Calculated properties

Ag3Sb in #187; PBE+D3(BJ) (remark: doubtful: it includes the strain energy of another functional's geometry); heat of formation: 0.14 eV atom⁻¹ [experiment: Ag3Sb (Pmm2): formation enthalpy = 0.841 kJ/mol (298.15 K, solid-state galvanic cell)]